Simulation summary

Crystal	Space group	System	Functional	Remark	Volume per atom [Å³ per atom]	measured
WNbS$_{4}$	P$\bar{6}$m2	-	rVV10	-	19.3	-
rhombohedral BaTiO3	R3m	at 6 GPa	DFT-LDA	-	12.0	BaTiO3 (R3m) at ambient pressure: volume = 12.84 Å³/atom (diffraction)
SnGaFe$_{6}$	P$\bar{6}$m2	(0001)-layered antiferromagnetic order	GGA-PBE	-	12.8	-
SiGeN$_{2}$O	P2$_{1}$	(100) biaxial strain, ε = +2%	GGA-PBEsol	-	13.3	-
SnCs$_{2}$GeBr$_{3}$Cl$_{3}$	Pmmm	(001) biaxial strain, ε = +1.5%	PET-OMAD-S+D3(BJ) (machine-learned potential)	-	32.6	-
NiSi	Pmmn	+2.4% uniaxial strain along [010]	GGA-PBEsol	-	11.3	unstrained NiSi (Pnma): volume = 12.09 Å³/atom (diffraction)
Au$_{2}$Se$_{3}$	Fdd2	-	GGA-PBE	-	24.5	-
tetrataenite (FeNi)	-	under 20 GPa pressure	EAM (force field)	-	9.8	FeNi (P4/mmm) at ambient pressure: volume = 11.49 Å³/atom (diffraction)
MgS$_{2}$	C2/m	-	RPBE	-	21.6	-
ordered HgSe$_{0.2}$Te$_{0.8}$	Cm	(001) biaxial strain, ε = +0.5%	Stillinger-Weber (force field)	-	32.7	-
3R-MoSSe	-	-	DFT-LDA	-	18.2	-
Sn$_{2}$Cu$_{3}$Ni$_{3}$	Pm	-	GGA-PBE	-	13.7	-
GeInSbS$_{4}$	R3m	-	DFT-LDA	-	21.0	-
α-BiLi	-	-	GGA-PBE	-	24.0	-
ordered InP$_{0.5}$Sb$_{0.5}$	P3m1	-	GGA-PBE	-	31.3	-
Cs$_{3}$As	Fm$\bar{3}$m	-	r²SCAN	-	43.3	Cs3As (P63cm): volume = 46.77 Å³/atom (293 K, diffraction)
MoHfN$_{2}$	P$\bar{6}$m2	(0001) biaxial strain, ε = +0.75%	GGA-PBEsol	-	10.7	-
CSi$_{5}$	Imm2	under 2 GPa pressure	GGA-PBEsol	-	15.9	-
Mn6IrPt	P-6m2	-	GGA-PBE	-	11.8	-
CoFe$_{4}$	Fmmm	(001) biaxial strain, ε = +1%	GGA-PBEsol	-	11.1	-
Cd$_{2}$Mg$_{2}$S$_{3}$Se	Cmmm	(010) biaxial strain, ε = +2%	PET-OMAD-S (machine-learned potential)	-	19.9	-
GeF$_{2}$	Fm$\bar{3}$m	-	MACE-MPA-0 (machine-learned potential)	-	14.1	GeF2 (P212121): volume = 16.73 Å³/atom (diffraction)
corundum-type In$_{2}$O$_{3}$	-	(0001) biaxial strain, ε = +3.6%	GGA-PBE	-	13.8	unstrained In2O3 (R-3c): volume = 12.61 Å³/atom (diffraction)
3R-AlCuO$_{2}$	-	(0001) biaxial strain, ε = -2.4%	GGA-PBE	-	9.8	unstrained AlCuO2 (R-3m): volume = 10.04 Å³/atom (diffraction)
Sn$_{6}$Mn$_{6}$Mg	P6/mmm	ferromagnetic order	r²SCAN	doubtful	19.2	-
TiHfPb$_{2}$O$_{6}$	P4/mmm	-	GGA-PBEsol	-	13.0	-
VInO$_{4}$	P$\bar{4}$2$_{1}$m	-	GGA-PBEsol	-	11.3	VInO4 (Cmcm): volume = 13.53 Å³/atom (diffraction)
MoWS$_{2}$Se$_{2}$	P$\bar{6}$m2	(0001) biaxial strain, ε = -1.5%	GFN1-xTB (tight binding)	doubtful: it relaxed to a cell whose proportions differ from the given one's by over 8%	17.7	-
CSi$_{3}$	R3m	(0001) biaxial strain, ε = +2.4%	MACE-MPA-0 (machine-learned potential)	-	15.2	-
Ga$_{4}$N$_{3}$P	P$\bar{4}$3m	-	r²SCAN	-	13.4	-
Mn$_{5}$V$_{2}$SbO$_{12}$	C2/m	-	PBE+U	-	11.0	-
CsTe$_{2}$O$_{6}$	Fd$\bar{3}$m	-	r2SCAN+D4	-	15.7	volume = 15.27 Å³/atom (233 K, diffraction)